First-principles data

We ran r2SCAN+rVV10 on Si substituting for Hg in cinnabar-type HgSe in P3221 (1 in 12) and found that its a is 4.150 Å, its cell parameter along the c axis is 9.921 Å, its average nearest-neighbor distance at the 2-coordinate dopant site is 2.541 Å and its change in average atomic volume is -2.711 %. We ran r2SCAN meta-GGA on YTl2GaI6 (yttrium thallium gallium iodide) in R3 and found that its a is 8.477 Å and its cell parameter along the c axis is 21.37 Å. When lanthanum substituting for strontium (9-fold site) in BaSi2-type strontium digermanide (1 of 8 replaced) is calculated with r2SCAN meta-GGA, the a is 8.653 Å, the unit-cell edge length b is 6.592 Å, the cell parameter along the c axis is 11.21 Å, the average nearest-neighbor distance at the 9-coordinate dopant site is 3.278 Å and the change in average atomic volume is -1.714 %. We ran r2SCAN meta-GGA on LiAgCl2 (lithium silver chloride) in I-42d and found that its a is 5.792 Å and its cell parameter along the c axis is 11.07 Å. When cobalt substituting for germanium in yttrium oxyorthogermanate (Y2GeO5) in C2/c (1 of 4 replaced) is calculated with r2SCAN meta-GGA, the a is 14.90 Å, the unit-cell edge length b is 6.814 Å, the cell parameter along the c axis is 10.43 Å, the average nearest-neighbor distance at the 4-coordinate dopant site is 1.783 Å and the change in average atomic volume is -0.678 %. We ran r2SCAN meta-GGA on TaNbP2 (tantalum niobium phosphide) in Pc and found that its a is 4.712 Å, its unit-cell edge length b is 4.712 Å, its cell parameter along the c axis is 6.173 Å, its crystallographic density Dx is 8.802 g cm⁻³, its mean NN distance is 2.530 Å and its lattice parameter β (conventional cell) is 112.4 deg. When MgNi2H3 (magnesium nickel hydride) in Cmce is calculated with r2SCAN meta-GGA, the a is 4.460 Å, the unit-cell edge length b is 8.756 Å, the cell parameter along the c axis is 4.638 Å, the crystallographic density Dx is 5.306 g cm⁻³, the mean NN distance is 1.756 Å and the shortest interatomic distance d_min is 1.632 Å. In the lab, it shows a = 4.59, b = 8.794, c = 4.686 Å (on the paper's own axes). We ran r2SCAN meta-GGA on NbRhP (niobium rhodium phosphide) in Pnma and found that its a is 6.350 Å, its unit-cell edge length b is 3.746 Å and its cell parameter along the c axis is 7.154 Å. We ran r2SCAN meta-GGA on the Au-Ag compound Au5Ag in Cmmm and found that its a is 4.162 Å, its unit-cell edge length b is 12.58 Å and its cell parameter along the c axis is 4.006 Å. We ran r2SCAN meta-GGA on calcium substituting for sodium in NaH3PNO3 in P63 (1 of 6 replaced) and found that its a is 5.763 Å, its cell parameter along the c axis is 6.196 Å and its change in average atomic volume is 4.113 %. We ran DFT (PBEsol) on La2Y2O in P4/mmm and found that its a is 5.242 Å and its cell parameter along the c axis is 4.626 Å. When gallium substituting for zinc (site 1 of 2) in Cd4Zn2STe5 in P1 (1 of 6 replaced) is calculated with r2SCAN meta-GGA, the a is 4.468 Å, the unit-cell edge length b is 8.918 Å, the cell parameter along the c axis is 9.988 Å, the average nearest-neighbor distance at the 4-coordinate dopant site is 2.765 Å and the change in average atomic volume is 1.129 %. When Yb2MnSe4 in Fd-3m is calculated with DFT (PBEsol), the a is 11.26 Å. Experiment gives it a = 11.42 Å (spinel). When arsenic substituting for selenium (site 1 of 7) in In5Ga3TeSe7 in Pm (14.3% As substitution) is calculated with r2SCAN+D3(BJ) (remark: doubtful: the k-mesh, or the interpolation on it, may be too coarse), the a is 6.996 Å, the unit-cell edge length b is 3.930 Å, the cell parameter along the c axis is 16.47 Å and the average nearest-neighbor distance at the 3-coordinate dopant site is 2.612 Å. We ran r2SCAN meta-GGA on the Hf-Zr-Rh compound Hf3ZrRh2 in P4/mmm and found that its a is 3.281 Å and its cell parameter along the c axis is 10.54 Å. When the Sr-Hg-Pb compound Sr4HgPb2 in R-3m is calculated with r2SCAN meta-GGA, the a is 5.717 Å and the cell parameter along the c axis is 27.99 Å. We ran r2SCAN meta-GGA on Heusler ScCu2Ga and found that its a is 6.132 Å, its crystallographic density Dx is 6.966 g cm⁻³, its mean NN distance is 2.655 Å and its shortest interatomic distance d_min is 2.655 Å. Experimentally, it has a = 6.158 Å (diffraction). When the Nb-Co-Pt compound Nb3Co8Pt in P3m1 is calculated with DFT (PBEsol) (remark: not the ground state), the a is 4.671 Å and the cell parameter along the c axis is 7.650 Å. We ran r2SCAN meta-GGA on tungsten substituting for zinc (site 1 of 3) in α-zinc phosphide (1 of 24 replaced) and found that its a is 8.039 Å, its cell parameter along the c axis is 11.27 Å, its average nearest-neighbor distance at the 3-coordinate dopant site is 2.376 Å and its change in average atomic volume is -0.358 %. When arsenic substituting for germanium in Hf2Ge (hafnium germanide) in I4/mcm (1 of 8 replaced) is calculated with r2SCAN meta-GGA, the a is 6.585 Å, the cell parameter along the c axis is 5.301 Å, the average nearest-neighbor distance at the 10-coordinate dopant site is 2.792 Å and the change in average atomic volume is -0.195 %. We ran r2SCAN meta-GGA on the Sr-Ag-Bi compound SrAg2Bi2 in P4/nmm and found that its a is 4.778 Å, its cell parameter along the c axis is 12.44 Å, its crystallographic density Dx is 8.434 g cm⁻³, its mean NN distance is 3.002 Å and its shortest interatomic distance d_min is 2.763 Å. When Fe15PdB8 (iron palladium boride) in Imm2 is calculated with r2SCAN meta-GGA, the a is 7.244 Å, the unit-cell edge length b is 8.526 Å and the cell parameter along the c axis is 7.254 Å. We ran r2SCAN meta-GGA on a freestanding sheet of InGa3Se4 (indium gallium selenide) and found that its a is 3.831 Å, its unit-cell edge length b is 6.649 Å and its z_max − z_min of the atomic positions is 5.035 Å. When Ga7P2As5 in Cm is calculated with r2SCAN meta-GGA, the a is 17.28 Å, the unit-cell edge length b is 3.963 Å and the cell parameter along the c axis is 9.703 Å. When tin substituting for aluminum in Sc-W-Al compound ScW2Al4 in I4/mmm (1 of 16 replaced) is calculated with r2SCAN meta-GGA, the a is 6.635 Å, the cell parameter along the c axis is 5.311 Å, the average nearest-neighbor distance at the 9-coordinate dopant site is 2.819 Å and the change in average atomic volume is 1.325 %. When the Ti-Mo-Ga compound Ti3MoGa2 in P4/mmm is calculated with r2SCAN meta-GGA, the a is 3.221 Å, the cell parameter along the c axis is 9.097 Å, the crystallographic density Dx is 6.667 g cm⁻³, the mean NN distance is 2.723 Å and the shortest interatomic distance d_min is 2.701 Å. When spinel GeCu2O4 in I41/amd is calculated with r2SCAN meta-GGA, the a is 5.571 Å and the cell parameter along the c axis is 9.773 Å. Experimentally, it has a = 5.594, c = 9.362 Å (50 K, neutron powder diffraction). We ran DFT (PBEsol) on the Ir-Co-Zn compound Ir2CoZn in R3m and found that its a is 2.690 Å, its cell parameter along the c axis is 25.08 Å, its crystallographic density Dx is 16.12 g cm⁻³, its mean NN distance is 2.578 Å and its shortest interatomic distance d_min is 2.553 Å. We ran r2SCAN meta-GGA on antimony substituting for magnesium in MgZn2S2Se in Imm2 (1 of 9 replaced) and found that its a is 3.909 Å, its unit-cell edge length b is 3.970 Å, its cell parameter along the c axis is 16.93 Å, its average nearest-neighbor distance at the 4-coordinate dopant site is 2.766 Å and its change in average atomic volume is 1.228 %. When Sc5SbTe5 in P-1 is calculated with r2SCAN meta-GGA, the a is 5.880 Å, the unit-cell edge length b is 7.172 Å and the cell parameter along the c axis is 8.267 Å. We ran DFT (PBEsol) on Ba2NdCu2NbO8 in P4/mmm and found that its a is 3.934 Å and its cell parameter along the c axis is 11.78 Å. When the Co-Pt-Ni-Al compound Co2PtNi2Al5 in P4mm is calculated with r2SCAN meta-GGA, the a is 2.847 Å and the cell parameter along the c axis is 14.90 Å.